{"compound": "Fe3Co10Pt", "space_group": "P3m1", "system": "+2% biaxial strain in the (0001) plane", "method": "r2SCAN meta-GGA", "net magnetization [Bohr magnetons per atom]": 1.90}
{"compound": "W3MoO12", "space_group": "Cm, monoclinic", "system": "uniaxial strain ε = +1.2% along [100]", "method": "DFT (PBEsol)", "remark": "doubtful", "electron band mass [m_e]": 0.40}
{"compound": "PbSnCl6", "space_group": "R3, rhombohedral", "method": "PBE+D3(BJ)", "reciprocal of the direction-averaged inverse hole effective mass [m_e]": 2.399, "Hill shear modulus [GPa]": 5.09, "isotropic Young's modulus in the Voigt–Reuss–Hill (VRH) scheme [GPa]": 13.44, "C11 [GPa]": 23.07, "C12 [GPa]": 13.96}
{"compound": "GaAs", "system": "+2.4% biaxial strain parallel to (110), zero out-of-plane strain", "method": "bond-order (force field)", "E(ε) − E(0) [meV per atom]": 14.01, "average of the two in-plane principal stresses (tension taken as positive) [GPa]": 3.927}
{"compound": "4H-Ag", "space_group": "P63/mmc, hexagonal", "system": "strained +3% in shear between [0001] and [11-20]", "method": "r2SCAN meta-GGA", "calculated bandgap [eV]": 0.00, "lab value": "unstrained Ag (Fm-3m): band gap 0 eV (a metal, no gap)"}
{"compound": "AlInGa2O6", "space_group": "P-3m1, trigonal", "system": "(10-10)-plane biaxial strain: +1.5%", "method": "DFT (PBEsol)", "electron band mass [m_e]": 0.22}
{"compound": "MnFe2Ni3", "space_group": "P2/m", "system": "+3% biaxial strain in the (001) plane", "method": "DFT (PBE)", "a-axis lattice constant [Å]": 4.472, "b lattice parameter [Å]": 2.668, "length of lattice vector c [Å]": 6.093, "calculated density [g/cc]": 7.833, "mean NN distance [Å]": 2.484, "shortest Fe–neighbor distance in the first coordination shell [Å]": 2.432}
{"compound": "HfNiSn", "space_group": "F-43m, cubic", "system": "at the lattice parameters of HfPdSn", "method": "DFT (PBE)", "calculated bandgap [eV]": 0.30, "lab value": "HfNiSn (F-43m): band gap 0.49 eV (roughly, above 200 K, from the activation of conduction, on a single crystal)"}
{"compound": "MnRh2O4", "space_group": "Fd-3m, cubic", "system": "strained +4.5% in shear between [001] and [110]", "method": "MACE-MPA-0 (machine-learned potential)", "E(ε) − E(0) [meV per atom]": 3.735, "shearing stress (τ) [GPa]": 2.224}
{"compound": "Zr6TiTe2", "space_group": "P-62m, hexagonal", "method": "DFT (PBE)", "N(E) within ~0.2 eV of EF [states/eV per atom]": 0.875}
{"compound": "Cd2ZnSe3", "space_group": "I-4m2, tetragonal", "method": "DFT (PBE)", "bulk modulus B [GPa]": 49}
{"compound": "TaVO5", "space_group": "Pm", "method": "DFT (PBEsol)", "formation energy from the elements [eV/atom]": -2.55}
{"compound": "La4LuSc3O12", "space_group": "P-1, triclinic", "system": "strained +4.5% in shear between [010] and [100]", "method": "DFT (PBEsol)", "E(ε) − E(0) [meV per atom]": 6.791, "shearing stress (τ) [GPa]": 3.588}
{"compound": "RuIr3Ni2", "space_group": "P3m1", "method": "PET-OMat-S (machine-learned potential)", "formation energy from the elements [eV/atom]": 0.05}
{"compound": "WO3", "space_group": "P4/nmm, tetragonal", "system": "(001)-plane biaxial strain: -2%", "method": "DFT (PBE)", "average volume per atom [Å³ per atom]": 13.9, "lab value": "unstrained WO3 (P4/nmm): volume 13.83 Å³/atom (diffraction)"}
{"compound": "TaHf3Si3Ge", "space_group": "Pm, monoclinic", "system": "at the lattice parameters of TaTi3Si3Ge", "method": "DFT (PBEsol)", "mean NN distance [Å]": 2.575, "⟨dNN⟩ (Hf site, 12-fold coordination) [Å]": 2.783}